DFT results

Ir6RuV (P4/mmm) by r2SCAN → computed energy gap 0.0 eV
Cu5Pd (P-62m) by HSE06 → computed energy gap 0.0 eV
Ca6SSe5 (C2/m) by GW (G₀W₀@HSE06) → computed energy gap 4.0 eV
CdNaTe2Tl (C2/m) by HSE06 → computed energy gap 1.7 eV
Cu2S3Si (Cmc2_1), +2.25% (010) biaxial strain by HSE06 → computed energy gap 2.3 eV; vs measured: unstrained Cu2S3Si (Cc): band gap = 2.56 eV (powder)
Ga2AlBSb4 (P3m1), +2% biaxial strain in the (0001) plane by PBEsol → computed energy gap 0.0 eV
Al5Co (P4/mmm) by rMS-RPBEl → computed energy gap 0.0 eV
Al3Ga2Ta (P-4m2), fixed HfGa2Al3 cell by LDA (VWN) → computed energy gap 0.0 eV